compound	symmetry	system	functional	result	lab value
Mn₃AlB₄	Pmmm	(001) in-plane biaxial strain of +2%	PBEsol	lattice constant a 2.851 angstrom; unit-cell parameter b 2.975 angstrom; length of lattice vector c 8.003 angstrom; density 5.749 g cm⁻³; mean nearest-neighbour (NN) spacing 1.955 angstrom; min. B–1NN distance 1.722 angstrom	-
Rb₂SiH₅F	I4mm	-	HSE06	lattice constant a 5.793 angstrom; length of lattice vector c 8.340 angstrom; density 2.646 g cm⁻³; mean nearest-neighbour (NN) spacing 1.902 angstrom	-
Ga3AlN3P	R3m	-0.5% biaxial strain in the (0001) plane	HSE06	lattice constant a 6.624 angstrom; length of lattice vector c 8.242 angstrom; density 4.918 g cm⁻³; mean nearest-neighbour (NN) spacing 1.993 angstrom; min. P–1NN distance 2.199 angstrom; longest P bond length in the first coordination shell 2.226 angstrom	-
TiP-type HfAs	-	-	r2SCAN	lattice constant a 3.787 angstrom; length of lattice vector c 12.68 angstrom; density 10.69 g cm⁻³; mean nearest-neighbour (NN) spacing 2.672 angstrom	a = 3.765, c = 12.68 Å (TiAs type, 298 K)
KLiSn4Cl10	I422	at 4.5 GPa	r2SCAN	lattice constant a 7.486 angstrom; length of lattice vector c 13.04 angstrom; density 3.979 g cm⁻³; mean nearest-neighbour (NN) spacing 2.708 angstrom; min. Cl–1NN distance 2.640 angstrom; longest Cl bond length in the first coordination shell 3.483 angstrom	-
RhCu₇	P6̄m2	at p = 2.5 GPa	r2SCAN	lattice constant a 4.045 angstrom; length of lattice vector c 7.242 angstrom; density 8.863 g cm⁻³; mean nearest-neighbour (NN) spacing 2.349 angstrom; min. Cu–1NN distance 2.335 angstrom; longest Cu bond length in the first coordination shell 2.642 angstrom	-
AgFeP	P4/nmm	at p = 1.5 GPa	r2SCAN	lattice constant a 3.730 angstrom; length of lattice vector c 5.891 angstrom; density 7.889 g cm⁻³; mean nearest-neighbour (NN) spacing 2.299 angstrom; avg. NN distance at the Ag site (18 neighbors) 3.102 angstrom	-
Cd₄STe₃	P3m1	-	r2SCAN	lattice constant a 4.523 angstrom; length of lattice vector c 14.79 angstrom; density 5.478 g cm⁻³; mean nearest-neighbour (NN) spacing 2.728 angstrom	-
MnFe₃	Pmma	+1.5% strain applied along the [100] axis	PBEsol	lattice constant a 3.982 angstrom; unit-cell parameter b 3.948 angstrom; length of lattice vector c 5.512 angstrom; density 8.526 g cm⁻³; mean nearest-neighbour (NN) spacing 2.397 angstrom; min. Mn–1NN distance 2.380 angstrom	-
PbHfSiO₅	C2/c	(100) in-plane biaxial strain of +0.75%	r2SCAN	lattice constant a 6.919 angstrom; unit-cell parameter b 9.272 angstrom; length of lattice vector c 7.549 angstrom; density 7.469 g cm⁻³; mean nearest-neighbour (NN) spacing 1.822 angstrom; min. O–1NN distance 1.637 angstrom	-
IrCuAl₂	Cmme	at p = 1.5 GPa	r2SCAN	lattice constant a 5.060 angstrom; unit-cell parameter b 8.035 angstrom; length of lattice vector c 5.189 angstrom; density 9.751 g cm⁻³; mean nearest-neighbour (NN) spacing 2.537 angstrom; min. Ir–1NN distance 2.551 angstrom	IrCuAl2 (Cmme): a = 5.065 Å (X-ray powder diffraction, on the paper's own axes)
CS2	P42/mnm	-	r2SCAN+rVV10	lattice constant a 5.229 angstrom; length of lattice vector c 5.780 angstrom; density 1.600 g cm⁻³; mean nearest-neighbour (NN) spacing 1.552 angstrom; min. C–1NN distance 1.552 angstrom; longest C bond length in the first coordination shell 1.552 angstrom	CS2 (Cmce): density 1.554 g/cm³
Ti₃PtS₈	R3̄m	-	r2SCAN+D3(BJ)	lattice constant a 6.791 angstrom; length of lattice vector c 17.61 angstrom; density 4.217 g cm⁻³; mean nearest-neighbour (NN) spacing 2.407 angstrom; min. Pt–1NN distance 2.406 angstrom; longest Pt bond length in the first coordination shell 2.406 angstrom	-
La2Au6Al	P-3m1	+0.8% uniaxial strain along [0001]	r2SCAN	lattice constant a 6.338 angstrom; length of lattice vector c 5.613 angstrom; density 12.64 g cm⁻³; mean nearest-neighbour (NN) spacing 2.739 angstrom; min. Au–1NN distance 2.613 angstrom; longest Au bond length in the first coordination shell 3.391 angstrom	-
ZnSiPAs	Cc	-	PBEsol	lattice constant a 7.742 angstrom; unit-cell parameter b 7.742 angstrom; length of lattice vector c 6.564 angstrom; density 4.140 g cm⁻³; mean nearest-neighbour (NN) spacing 2.307 angstrom; β (conventional cell) 125.6 deg	-
K₄NaLiB₂P₄	Cm	at p = 1 GPa	r2SCAN	lattice constant a 11.97 angstrom; unit-cell parameter b 4.856 angstrom; length of lattice vector c 11.84 angstrom; density 1.850 g cm⁻³; mean nearest-neighbour (NN) spacing 2.368 angstrom; min. B–1NN distance 1.760 angstrom	-
Zr₄Si₄Te₂SeS	I4mm	-	PBEsol	lattice constant a 5.082 angstrom; length of lattice vector c 17.92 angstrom; density 6.053 g cm⁻³; mean nearest-neighbour (NN) spacing 2.687 angstrom	-
InAl₃BAs₅	R3m	-	r2SCAN	lattice constant a 3.961 angstrom; length of lattice vector c 48.99 angstrom; density 4.350 g cm⁻³; mean nearest-neighbour (NN) spacing 2.368 angstrom; min. As–1NN distance 2.078 angstrom; longest As bond length in the first coordination shell 2.618 angstrom	-
AgPbSeF	P4/nmm	(001) in-plane biaxial strain of +1%	HSE06	lattice constant a 4.188 angstrom; length of lattice vector c 9.374 angstrom; density 8.344 g cm⁻³; mean nearest-neighbour (NN) spacing 2.671 angstrom; min. F–1NN distance 2.562 angstrom; longest F bond length in the first coordination shell 2.562 angstrom	-
La₂Co₄InGa₃	P4̄m2	-0.5% strain applied along the [001] axis	r2SCAN	lattice constant a 4.214 angstrom; length of lattice vector c 9.961 angstrom; density 7.862 g cm⁻³; mean nearest-neighbour (NN) spacing 2.575 angstrom; min. La–1NN distance 3.126 angstrom; longest La bond length in the first coordination shell 3.441 angstrom	-
NaCu₂VS₄	P4̄2m	-1.2% strain applied along the [110] axis	HSE06	lattice constant a 5.424 angstrom; length of lattice vector c 6.873 angstrom; density 2.704 g cm⁻³; mean nearest-neighbour (NN) spacing 2.279 angstrom; min. S–1NN distance 2.167 angstrom; longest S bond length in the first coordination shell 2.306 angstrom	-
Zr₄NiSi₄	C2/m	-	r2SCAN	lattice constant a 9.851 angstrom; unit-cell parameter b 3.735 angstrom; length of lattice vector c 8.628 angstrom; density 5.921 g cm⁻³; mean nearest-neighbour (NN) spacing 2.527 angstrom; β (conventional cell) 108.8 deg	-
HfTaO₄	P4/nmm	-	r2SCAN	lattice constant a 3.552 angstrom; length of lattice vector c 9.942 angstrom; density 11.21 g cm⁻³; mean nearest-neighbour (NN) spacing 2.163 angstrom; min. O–1NN distance 2.158 angstrom; longest O bond length in the first coordination shell 2.520 angstrom	-
SrAg₄Zn	P6̄m2	(0001) in-plane biaxial strain of +2%	r2SCAN	lattice constant a 5.879 angstrom; length of lattice vector c 4.327 angstrom; density 7.494 g cm⁻³; mean nearest-neighbour (NN) spacing 2.845 angstrom; min. Zn–1NN distance 2.726 angstrom; longest Zn bond length in the first coordination shell 2.726 angstrom	-